Calculated properties

DFT (r2SCAN) run on Na2Nb2(P2O7)3 (P63/m) finished: calculated bandgap = 3.27 eV
r2SCAN+rVV10 run on KGe2Se4 (Cm) finished: calculated bandgap = 1.75 eV
hybrid DFT (HSE06) run on Bi3TeCl7 (P3m1) finished: calculated bandgap = 3.06 eV
DFT (r2SCAN) run on Rb2Na2BaF7 (C2/m) finished: calculated bandgap = 0.25 eV
DFT (r2SCAN) run on K2Ca2(CO3)3 (R3) finished: calculated bandgap = 5.54 eV
hybrid DFT (HSE06) run on TlPbCo2Br8 (R-3) finished: calculated bandgap = 0.00 eV
hybrid DFT (HSE06) run on K2AcBiS4 (P2/m) finished: calculated bandgap = 2.69 eV
hybrid DFT (HSE06) run on CsNaYCl5 (C2/c) finished: calculated bandgap = 6.22 eV
r2SCAN+rVV10 run on Ba3As4 (Fdd2) finished: calculated bandgap = 0.62 eV
GW (G0W0@r2SCAN) run on monoclinic GaTe (C2/m) finished: calculated bandgap = 1.94 eV [experimental value: band gap 1.8 eV (layered, 0 K)]
hybrid DFT (HSE06) run on Ag2Ga2TeS3 (C2) finished: calculated bandgap = 1.91 eV
hybrid DFT (HSE06) run on CsPu2Br5 (Immm) finished: calculated bandgap = 1.10 eV
hybrid DFT (HSE06) run on PaCu5 (F-43m) finished: calculated bandgap = 0.36 eV
r2SCAN+U run on U3O8 (uranium(V,VI) oxide) (Ama2) finished: calculated bandgap = 1.44 eV [experimental value: U3O8 (Amm2): band gap 1.89 eV (film, UV-vis spectroscopy)]
hybrid DFT (HSE06) run on C2H13NO12Se2U (P-1) finished: calculated bandgap = 4.75 eV
r2SCAN+U run on LiAc2MnO6 (Fm-3m) finished: calculated bandgap = 0.00 eV